Ga2Er (space group P6/mmm) (+1% biaxial strain in the (10-10) plane) was studied in GGA-PBEsol, where its cell volume per atom equals 20 Å3/atom. In experiments on unstrained Ga2Er (P6/mmm), the volume is 20.26 Å³/atom (diffraction).

Within PET-OMAD-S (machine-learned potential), AgLaO2 (space group R-3m) is found to have a cell volume per atom of 19 Å3/atom.

Within PET-OMAD-S+D3(BJ) (machine-learned potential), ordered Ge2.5Si0.5N4 (space group R-3m) (-1.2% uniaxial strain along [1-100]) is found to have a cell volume per atom of 9 Å3/atom.

ordered Mg0.75Zn0.25O (space group R-3m) (+1% uniaxial strain along [0001]) was studied in GGA-PBE, where its cell volume per atom equals 10 Å3/atom.

HfZrGe2O8 (space group Cm) was studied in MACE-MPA-0 (machine-learned potential), where its cell volume per atom equals 13 Å3/atom.

HfSi4C5 (space group Cm) was studied in GGA-PBE, where its cell volume per atom equals 12 Å3/atom.

NiYB4 (space group I4/mmm) was studied in GGA-PBE, where its cell volume per atom equals 10 Å3/atom.

Ga2InN3 (space group Cm) (-3% biaxial strain in the (001) plane) was studied in PET-OMat-S (machine-learned potential), where its cell volume per atom equals 13 Å3/atom.

HfSnS4 (space group Cmmm) (+1.5% uniaxial strain along [100]) was studied in GGA-PBEsol, where its cell volume per atom equals 23 Å3/atom.

Within GGA-PBEsol, InScO3 (space group R32) is found to have a cell volume per atom of 12 Å3/atom.

Within PET-OMAD-S (machine-learned potential), AlScMgO4 (space group R3m) (at 4 GPa) is found to have a cell volume per atom of 11 Å3/atom.

InCdGaO4 (space group R3m) was studied in SevenNet-0 (machine-learned potential), where its cell volume per atom equals 13 Å3/atom.

Within GGA-PBEsol, Cs2VPbBr6 (space group Fm-3m) is found to have a cell volume per atom of 34 Å3/atom.

Within rVV10, MnCl3 (manganese(III) chloride) (space group R3) is found to have a cell volume per atom of 23 Å3/atom.

Within GGA-PBE, BiSbO4 (bismuth antimonate) (space group Cmmm) is found to have a cell volume per atom of 15 Å3/atom. In the lab, BiSbO4 (C2/c) shows a volume of 12.86 Å³/atom (293 K, diffraction).

Within GGA-PBEsol, Al3GaNSb3 (space group Cm) is found to have a cell volume per atom of 23 Å3/atom.

ordered AgIn0.5Ga0.5S2 (space group Ama2) was studied in MACE-MPA-0 (machine-learned potential), where its cell volume per atom equals 24 Å3/atom.

Ga2CaP2 (space group P6_3/mmc) (+1.6% biaxial strain in the (0001) plane) was studied in GGA-PBE, where its cell volume per atom equals 22 Å3/atom.

ordered Hf0.6Ti0.4N (space group R-3m) was studied in GGA-PBEsol, where its cell volume per atom equals 11 Å3/atom.

beta-nickel monoaluminide was studied in EAM (force field), where its cell volume per atom equals 13 Å3/atom. As measured, NiAl (Pm-3m) has a volume of 11.96 Å³/atom (diffraction).

Within PBE+U, AlZn2Gd (space group R-3m) is found to have a cell volume per atom of 20 Å3/atom.

Within rigid-ion Morse (force field), Cu2O (cuprous oxide) (space group Pn-3m) (+1.2% biaxial strain in the (001) plane) is found to have a cell volume per atom of 13 Å3/atom. In experiments on unstrained Cu2O (Pn-3m), the volume is 12.97 Å³/atom (diffraction).

Within GGA-PBE, GaScCu2O4 (space group P-3m1) is found to have a cell volume per atom of 12 Å3/atom.

Ag2CaGeO4 (space group I-42m) (+1.6% uniaxial strain along [100]) was studied in GGA-PBEsol, where its cell volume per atom equals 15 Å3/atom.

Within r²SCAN, Sn3Ag11NiSb (space group Pm) (-2% biaxial strain in the (100) plane) is found to have a cell volume per atom of 18 Å3/atom.

Within GFN1-xTB (tight binding), ordered Ge0.25Si0.75 (space group Pmm2) (at 3 GPa) is found to have a cell volume per atom of 22 Å3/atom.

Within GGA-PBE, NiPtGe (space group I-4m2) (-1.5% biaxial strain in the (001) plane) is found to have a cell volume per atom of 15 Å3/atom.

Within GGA-PBEsol, rutile-type iridium oxide (-1% uniaxial strain along [110]) is found to have a cell volume per atom of 10 Å3/atom. In the lab, unstrained IrO2 (P42/mnm) shows a volume of 10.68 Å³/atom (diffraction).

Within GGA-PBEsol, PbGe5Si10 (space group P1) is found to have a cell volume per atom of 22 Å3/atom.

Within PET-OMat-S (machine-learned potential), Ga3As2Sb (space group Imm2) is found to have a cell volume per atom of 26 Å3/atom.

Within GGA-PBE, ordered Ga0.75Al0.25N (space group Cm) is found to have a cell volume per atom of 11 Å3/atom.

Within GGA-PBEsol, PbSb2Te4 (space group I-4m2) (at 3 GPa) is found to have a cell volume per atom of 31 Å3/atom.